- Ti₂Sm₂O₅S₂ (I4/mmm, #139): GGA-PBEsol a-axis lattice constant 3.793 Å, c 22.82 Å, density 5.467 g/cm3, average distance from each atom to its closest neighbor 2.158 Å, minimum nearest-neighbour distance 1.795 Å; vs lab value: a = 3.819, c = 22.964 Å (diffraction)
- Y₄CN (Imma, #74): r²SCAN a-axis lattice constant 7.163 Å, lattice parameter b 7.227 Å, c 10.15 Å, density 4.826 g/cm3, average distance from each atom to its closest neighbor 2.460 Å, minimum nearest-neighbour distance 2.456 Å